DFT results

Mg2ScPb (P4/mmm), same cell size and shape as Mg2ScSn
functional: DFT-HSE06
remark: without LO-TO splitting
highest phonon wavenumber at q = 0 (without LO–TO splitting): 272 cm^-1

sulfur hexafluoride (Im-3m), pressure: 8 GPa
functional: CHGNet 0.3.0+D3(BJ) (machine-learned potential)
remark: without LO-TO splitting
highest phonon wavenumber at q = 0 (without LO–TO splitting): 818 cm^-1

NbB3 (R-3m)
functional: MACE-MPA-0 (machine-learned potential)
remark: without LO-TO splitting
highest phonon wavenumber at q = 0 (without LO–TO splitting): 770 cm^-1

NaNCO (R3m), pressure: 7.5 GPa
functional: DFT-PBEsol
remark: without LO-TO splitting
highest phonon wavenumber at q = 0 (without LO–TO splitting): 2346 cm^-1

MnCo2Sn (Fm-3m), -3% uniaxial strain along [110]
functional: DFT-HSE06
remark: doubtful; without LO-TO splitting
highest phonon wavenumber at q = 0 (without LO–TO splitting): 245 cm^-1

K2CdSiTe4 (I-42m)
functional: PET-OMAD-S (machine-learned potential)
remark: without LO-TO splitting
highest phonon wavenumber at q = 0 (without LO–TO splitting): 334 cm^-1

Y2ScAu3O6 (C2/m)
functional: MACE-MPA-0 (machine-learned potential)
remark: without LO-TO splitting
highest phonon wavenumber at q = 0 (without LO–TO splitting): 604 cm^-1

ordered Ga0.25Al0.75P0.5Sb0.5 (R3m), under +3.6% shear between [11-20] and [1-100]
functional: DFT-PBEsol
remark: doubtful: differences from other cells or methods may come from unequal k-meshes, smearings or other settings; without LO-TO splitting
highest phonon wavenumber at q = 0 (without LO–TO splitting): 425 cm^-1

SrPd7 (Fm-3m)
functional: HSE12
remark: without LO-TO splitting
highest phonon wavenumber at q = 0 (without LO–TO splitting): 213 cm^-1

Sb3Se2 (R-3m)
functional: DFT-r2SCAN
remark: without LO-TO splitting
highest phonon wavenumber at q = 0 (without LO–TO splitting): 184 cm^-1

anhydrite (CaSO4) (Cmcm)
functional: DFT-r2SCAN
remark: without LO-TO splitting
highest phonon wavenumber at q = 0 (without LO–TO splitting): 1152 cm^-1
experiment: highest zone-centre phonon = 1160 cm⁻¹ (Raman)

Tl2SCl4IBr (I4mm), same cell size and shape as Cs2SCl4IBr
functional: DFT-r2SCAN
remark: without LO-TO splitting
highest phonon wavenumber at q = 0 (without LO–TO splitting): 312 cm^-1

LiSrZnF6 (P312)
functional: HISS
remark: without LO-TO splitting
highest phonon wavenumber at q = 0 (without LO–TO splitting): 451 cm^-1

Y6BiO12 (R-3), -0.8% uniaxial strain along [0001]
functional: DFT-r2SCAN
remark: without LO-TO splitting
highest phonon wavenumber at q = 0 (without LO–TO splitting): 636 cm^-1

FrK4Br5 (Immm), under uniaxial strain of +3.6% in the [010] direction, other dimensions fixed
functional: DFT-PBEsol
remark: without LO-TO splitting
highest phonon wavenumber at q = 0 (without LO–TO splitting): 138 cm^-1

niobium dioxide (Pa-3)
functional: DFT-PBEsol
remark: without LO-TO splitting
highest phonon wavenumber at q = 0 (without LO–TO splitting): 550 cm^-1

GeSiCSn (Cc), pressure: 2.5 GPa
functional: DFT-r2SCAN
remark: without LO-TO splitting
highest phonon wavenumber at q = 0 (without LO–TO splitting): 753 cm^-1

Cd2GeS4 (I-4), same cell size and shape as Cd2GeSe4
functional: DFT-HSE06
remark: without LO-TO splitting
highest phonon wavenumber at q = 0 (without LO–TO splitting): 360 cm^-1

TiTe2 (P63mc)
functional: DFT (LDA)
remark: without LO-TO splitting
highest phonon wavenumber at q = 0 (without LO–TO splitting): 288 cm^-1

GeAs2Te4 (R-3m)
functional: DFT (LDA)
remark: without LO-TO splitting
highest phonon wavenumber at q = 0 (without LO–TO splitting): 199 cm^-1

SnPtS2Se2 (C2)
functional: PET-OMAD-S (machine-learned potential)
remark: without LO-TO splitting
highest phonon wavenumber at q = 0 (without LO–TO splitting): 334 cm^-1

Cd6SeTe5 (P-4m2)
functional: PET-OMat-S (machine-learned potential)
remark: without LO-TO splitting
highest phonon wavenumber at q = 0 (without LO–TO splitting): 162 cm^-1

CaZn2SiAs (I4mm)
functional: DFT-PBEsol
remark: without LO-TO splitting
highest phonon wavenumber at q = 0 (without LO–TO splitting): 294 cm^-1

cesium niobate (R3m)
functional: DFT (LDA)
remark: without LO-TO splitting
highest phonon wavenumber at q = 0 (without LO–TO splitting): 595 cm^-1

Ti2TaAl3 (Pmmm)
functional: HSE12s
remark: without LO-TO splitting
highest phonon wavenumber at q = 0 (without LO–TO splitting): 324 cm^-1

TlLiMg3O4 (Cm)
functional: DFT-PBEsol
remark: without LO-TO splitting
highest phonon wavenumber at q = 0 (without LO–TO splitting): 616 cm^-1

Li5PS (P4/mmm), +1.6% uniaxial strain along [001], other dimensions held
functional: r2SCAN+D3(BJ)-ATM
remark: without LO-TO splitting
highest phonon wavenumber at q = 0 (without LO–TO splitting): 491 cm^-1

Nb3MoO6 (R3)
functional: DFT-r2SCAN
remark: without LO-TO splitting
highest phonon wavenumber at q = 0 (without LO–TO splitting): 583 cm^-1

RbK3Na4S4 (I4mm), +3.6% shear strain between [100] and [001]
functional: DFT-r2SCAN
remark: without LO-TO splitting
highest phonon wavenumber at q = 0 (without LO–TO splitting): 244 cm^-1

CsRbTe (P4/nmm)
functional: DFT-r2SCAN
remark: without LO-TO splitting
highest phonon wavenumber at q = 0 (without LO–TO splitting): 81 cm^-1

Ba2AgP (R-3m)
functional: DFT-r2SCAN
remark: without LO-TO splitting
highest phonon wavenumber at q = 0 (without LO–TO splitting): 198 cm^-1

Gd2Ru3Pt (R-3m)
functional: DFT-HSE06
remark: without LO-TO splitting
highest phonon wavenumber at q = 0 (without LO–TO splitting): 248 cm^-1